[PBE+D3(BJ)] monoclinic WMoS₄ (#12), two-dimensional (2D) nanosheet, 1-layer-thick film: computed minimum direct band gap = 1.794 eV; vs experiment: bulk WMoS4 (alloy, P63/mmc): smallest direct gap = 1.85 eV (photoluminescence)
[HSE] InBNP (R3m), (11-20) surface, 5.1 Å film: computed minimum direct band gap = 0.876 eV
[GGA-PBEsol] potassium chloride (001) surface, 15.6 Å slab: computed minimum direct band gap = 5.037 eV; vs experiment: bulk KCl (Fm-3m): band gap = 8.4 eV (direct)
[HSE] trigonal strontium cerate (112̄0) surface (#156), 5.7 Å slab: computed minimum direct band gap = 3.699 eV
[HSE] InGaSeTe (R3m), sheet, 2 layers: computed minimum direct band gap = 0.931 eV
[DFT-LDA] trigonal InAl₂N₃ (112̄0) surface (#156), 4.9 Å slab: computed minimum direct band gap = 0.791 eV
[PBE+D3(BJ)] rhombohedral antimony selenide (#166), two-dimensional (2D) nanosheet, 2 monolayers: computed minimum direct band gap = 0.341 eV; vs experiment: bulk Sb2Se3 (orthorhombic, Pnma): smallest direct gap = 1.17 eV (298 K)
[HSE06@PBE] rhombohedral GeSi₃ (112̄0) surface (#160), H-terminated 11.6 Å slab: computed minimum direct band gap = 1.545 eV
[rVV10] rhombohedral gallium(II) sulfide (#166): computed minimum direct band gap = 1.019 eV; vs experiment: GaS (3-layer polytype, R-3m): band gap = 2.55 eV (film, room-temperature photoluminescence)
[r²SCAN+rVV10] monoclinic In₂TeSe (#8): computed minimum direct band gap = 0.672 eV
[PBE+D3] trigonal Al₃PAs₂ (112̄0) surface (#156), 9.9 Å slab: computed minimum direct band gap = 1.029 eV
[PW91] SnGeSi4 (Imm2), (010) surface, 6.1 Å film, hydrogen-capped: computed minimum direct band gap = 1.127 eV
[HSE] alpha-PbO2-type SnO2 (Pbcn): computed minimum direct band gap = 2.698 eV; vs experiment: SnO2 (Pbcn): band gap = 3.74 eV (film, optical transmission)
[PBE0@PBE] trigonal MgZnSe₂ (112̄0) surface (#156), 8.2 Å slab: computed minimum direct band gap = 4.112 eV
[HSE] chalcopyrite ZnSnAs2 (I-42d), (110) surface, 8.3 Å film: computed minimum direct band gap = 1.459 eV; vs experiment: bulk ZnSnAs2 (chalcopyrite, I-42d): band gap = 0.73 eV (300 K)
[PBE0] cubic cesium lithium chromate (110) surface (#216), 11.6 Å slab (remark: doubtful): computed minimum direct band gap = 4.562 eV
[HSE06@PBE] trigonal calcium nitride hydride (112̄0) surface (#164), 10.4 Å slab: computed minimum direct band gap = 1.852 eV
[PBE+D4] LaBiO2I2 (P4mm), sheet, 1 layer: computed minimum direct band gap = 2.140 eV
[PBE+D3(BJ)] orthorhombic silver thiophosphate (100) surface (#31), 7.5 Å slab: computed minimum direct band gap = 2.079 eV; vs experiment: bulk Ag3PS4 (Pmn21): band gap = 2.43 eV (powder, diffuse reflectance)
[HSE06@PBE] orthorhombic lithium magnesium nitride: computed minimum direct band gap = 3.513 eV; vs experiment: LiMgN (alloy, Fm-3m): band gap = 3.3 eV
[DFT-LDA] In2Si2O7 (C2/m), (110) surface, 15.4 Å film: computed minimum direct band gap = 2.699 eV
[HSE] α-gallium germanium telluride: computed minimum direct band gap = 0.668 eV
[HSE06@PBE] GaAl2As3 (Imm2), (100) surface, 4.1 Å film: computed minimum direct band gap = 2.665 eV
[GGA-PBE] orthorhombic Ga₄AlP₅ (100) surface (#44), 5.8 Å slab: computed minimum direct band gap = 0.804 eV